DFT results

Calculations on InNbO3 (R-3, rhombohedral) with r²SCAN+rVV10 yield a K0 of 39 GPa.

Calculations on GeSi2 (I41/amd, tetragonal) with r2SCAN meta-GGA yield a total magnetic moment per atom of 0.0 Bohr magnetons per atom.

With r2SCAN meta-GGA, we obtain for TiMo5HTe8 (P31) a total magnetic moment per atom of 0.0 Bohr magnetons per atom.

With HSE06 hybrid DFT, we obtain for Be(HCO3)2 (C2/c, monoclinic) a computed Eg (direct) of 8.32 eV.

Calculations on Cu4Mg8Al3GeSe16 (P-42m, tetragonal) with r²SCANh yield a volume per atom of 24 A^3/atom.

With r²SCAN+rVV10, we obtain for SiB31P32 (R3m, rhombohedral) a shear modulus of 144 GPa and a Young's modulus of elasticity of 336 GPa.

Calculations on BaAuC6 (R3m) with r²SCAN+rVV10 yield a heat of formation of -0.2 eV/atom.

Experiment gives LaAlO3 (Pm-3m) a volume of 11.08 Å³/atom (diffraction). Calculations on cubic LaAlO3 (Pm-3m) with r²SCAN+rVV10 yield a volume per atom of 11 A^3/atom.

When InTaO4 (P2/c) is measured, the volume is 11.98 Å³/atom (diffraction). With r²SCANh, we obtain for InTaO4 (I41md) a volume per atom of 12 A^3/atom.

With r2SCAN meta-GGA, we obtain for the (10-11) surface of Li3Ti7Ir7Cu3Ga3Sb4 (R3, rhombohedral) (remark: may be polar) a surface energy γ of 1.6 J m⁻².

Measurements on Hf3N4 (I-43d) find a volume of 10.75 Å³/atom (diffraction). With r2SCAN meta-GGA, we obtain for Hf3N4 (P63/m, hexagonal) a volume per atom of 15 A^3/atom.

With r2SCAN meta-GGA, we obtain for La2NiCu2 (Cmcm, orthorhombic) a computed VBM–CBM gap of 0.0 eV.

With HSEsol, we obtain for La15CuO24 (C2, monoclinic) a computed VBM–CBM gap of 2.7 eV.

Calculations on SrCu2(BO3)2 (I-42m, tetragonal) with r2SCAN meta-GGA yield a maximum local magnetic moment of 0.65 Bohr magnetons, a magnetic polarization J of 0.00 T and a lowest energy among non-FM spin configurations, referenced to FM of -16 meV per magnetic atom.

Calculations on V2W10N13 (Pmm2, orthorhombic) with r2SCAN meta-GGA yield a total magnetic moment per atom of 0.0 Bohr magnetons per atom.

With r2SCAN meta-GGA, we obtain for the (11-1) surface of Na15Mg4Al7Sn4O30 (C2, monoclinic) (another termination) (remark: may be polar) a surface energy γ of 1.0 J m⁻².